ordered Mg0.25Zn0.75S0.5Te0.5 [R3m] / PET-OMAD-S (machine-learned potential) (remark: without LO-TO splitting) / ω_max(Γ) 328 cm^-1
ordered Cd0.2Zn0.8Se [I-4m2] / optB88-vdW (remark: doubtful: it includes the strain energy of another functional's geometry) / E_f -0.68 eV per atom
Ti2Nb2Ru [I4/mmm] / rev-vdW-DF2 / N(E) within ~0.2 eV of EF 1.050 states/eV per atom
ordered Ga0.25Al0.75N [R-3m], uniaxial ε_[1-100] = +1.5%, ε⊥ = 0 / r²SCAN / average nearest-neighbour interatomic distance 2.038 angstrom / smallest first-neighbour distance of aluminum 2.027 angstrom / first-shell Al bond distance (max.) 2.055 angstrom
InGaAlAs3 [P3m1] / PBEsol+D3(BJ) / me* 0.04 mₑ
Ta2Zr2GeSi [P4mm] / HSE (remark: without LO-TO splitting) / ω_max(Γ) 394 cm^-1
Ge3Sn2S3Se2 [R3m], at 2 GPa / HSE / theoretical VBM–CBM gap 0.39 eV
Fe2InB2 [Cmmm] / GGA-PBEsol / N(E) within ~0.4 eV of EF 0.473 states/eV per atom / largest local magnetic moment (spin contribution) 1.048 Bohr magnetons
ordered Sn0.4Ge0.6Se0.2Te0.8 [Imm2] / r²SCAN / lowest zone-center optical phonon frequency (negative if imaginary) -52.17 cm^-1
BaSiF6 [R-3m] / HSE / a 7.239 angstrom / c 7.021 angstrom / density ρ 4.368 g/cc / average nearest-neighbour interatomic distance 1.836 angstrom [observed: a = 7.185, c = 7.01 Å (298 K, X-ray powder diffraction), density 4.29 g/cm³ (rhombohedral)]
CaO2 [C2/c], -4.5% equibiaxial strain in (001) / r²SCAN / volume 11.7 Å³ per atom
CsCl-type VRu / HSEsol / theoretical VBM–CBM gap 0.00 eV [observed: band gap 0 eV (CsCl type, a metal, no gap)]
ordered Hg0.125Cd0.125Zn0.75Se [P-42m] / GGA-PBEsol / volume 23.8 Å³ per atom
CaRuRhAs2 [I-4m2] / HSE / volume 17.7 Å³ per atom
Si3Ge2Sn [Imm2] / r²SCAN / theoretical minimum vertical band gap 0.484 eV
Ta2GeC [P6_3/mmc] / MACE-MPA-0 (machine-learned potential) / polycrystalline shear modulus in the Voigt-Reuss-Hill approximation 105.7 GPa / modulus of elasticity (Hill average) 274.8 GPa / single-crystal elastic constant C11 362.8 GPa / single-crystal elastic constant C12 156.3 GPa / single-crystal elastic constant C13 180.7 GPa / single-crystal elastic constant C33 301.8 GPa
Cu2TlBSe4 [I-4] / HSE / theoretical minimum vertical band gap 1.022 eV
Tl3VS4 [I-43m] / PBEsol+DMFT / theoretical VBM–CBM gap 1.90 eV [observed: band gap 1.8 eV]
Ru2ZrN [Cmmm] / HSE / volume 13.7 Å³ per atom
BaSeSO6 [R3] / r2SCAN+D3(BJ) / bulk elastic modulus 7 GPa
HfTiGe2O8 [I-4], on the lattice of HfZrGe2O8 / BEEF-vdW / theoretical VBM–CBM gap 2.46 eV
SnC [P3m1], biaxially strained by +2.4% in the (0001) plane, cell otherwise fixed / r²SCAN (remark: without LO-TO splitting) / ω_max(Γ) 636 cm^-1
LiBa2AgP2 [P-6m2] / LDA / me* 0.42 mₑ
Cs3Rb2AuSb2 [R-3m] / r²SCAN / mh* (harmonic average over directions) 1.037 mₑ